Simulation summary

Crystal; Symmetry; System; Method; Remark; Result; measured
SrZrBi2; R-3m; (11-20) surface, 4.3 Å film; PBEsol; -; "mean nearest-neighbour (NN) spacing 2.994 Å; slab thickness between the outermost nuclei 2.660 Å; minimum interatomic distance 2.878 Å"; -
NbSe2; P63/mmc; -; PBE+D3(BJ); -; "cell parameter a 3.419 Å; c 12.54 Å; density ρ 6.561 g/cm3; mean nearest-neighbour (NN) spacing 2.591 Å; mean interlayer distance 6.271 Å"; a = 3.445 Å (powder X-ray diffraction), density = 6.3 g/cm³ (2H)
HfTaSi; Fmmm; -; PBEsol; -; mean density of states in a window of roughly ±0.4 eV centred on EF 0.519 states/eV per atom; -
NiPt3Si4; I4mm; neutral Pt vacancy (V_Pt) (10-fold site), 32-atom cell, from the pure elements; PBE; -; defect formation energy 2.5 eV; -
Cd3Se2Te; Cmc21; (110) facet, 8.7 Å film; PBEsol; -; electron affinity 4.1 eV; -
CoNi2Si6; Immm; -; PBEsol; -; enthalpy of formation -0.5 eV per atom; -
Zr2TiSnO8; I-4m2; -; LDA+U; -; mean atomic volume 13 Å^3/atom; -
ε-FeSi-type NiSi; -; -; AM05; -; mean density of states in a window of roughly ±0.2 eV centred on EF 0.329 states/eV per atom; -
Pd5GaAs; P4/mmm; Cd substituting for Ga, 1 in 4; PBE; -; mean density of states in a window of roughly ±0.4 eV centred on EF 0.211 states/eV per atom; -
Hf3AlC; Cmcm; -; r2SCAN; -; mean atomic volume 17 Å^3/atom; -
SnPb3Se4; Pm-3m; -; LDA; doubtful: the result may have an error that comes from the set-up or the analysis; "modulus of rigidity (Hill average) 34.08 GPa; VRH Young's modulus 86.10 GPa; νH 0.263; polycrystalline longitudinal elastic wave velocity vl 3.589 km s⁻¹; shear sound speed (polycrystalline) 2.035 km s⁻¹; elastic Debye temperature θD 225.6 K"; -
NiSbTe4; P2/m; neutral Ni vacancy (V_Ni), 24-atom cell; PBE; -; "average nearest-neighbor outward relaxation at the defect site 0.207 Å; maximum atomic displacement in the host lattice 0.464 Å"; -
SnPtS2Se2; P2/m; 2D form, 2 layers; PBE0@PBE; -; computed Eg^dir 2.387 eV; -
In2GaSb3; Imm2; -; PBE; doubtful; elastic Debye temperature θD 200.7 K; -
Ti2TaNbV2N6; C2; -; rVV10; -; mean density of states in a window of roughly ±0.4 eV centred on EF 0.566 states/eV per atom; -
HfZr3CN3; P3m1; B substituting for C, 1 in 4; PBEsol; -; energy of substitution 1.4 eV; -